DFT results

compound; symmetry; observed; method; result
Ba2Pt3CuSn4; P-4m2; -; r2SCAN+D3(BJ)+SOC; heat of formation -0.7 eV atom⁻¹
inverse Heusler Fe2CoSi; -; saturation moment per atom 1.22 μB (polycrystal, 5 K, SQUID magnetometry at 5 T); optB88-vdW; net magnetic moment μ 1.2 μB per atom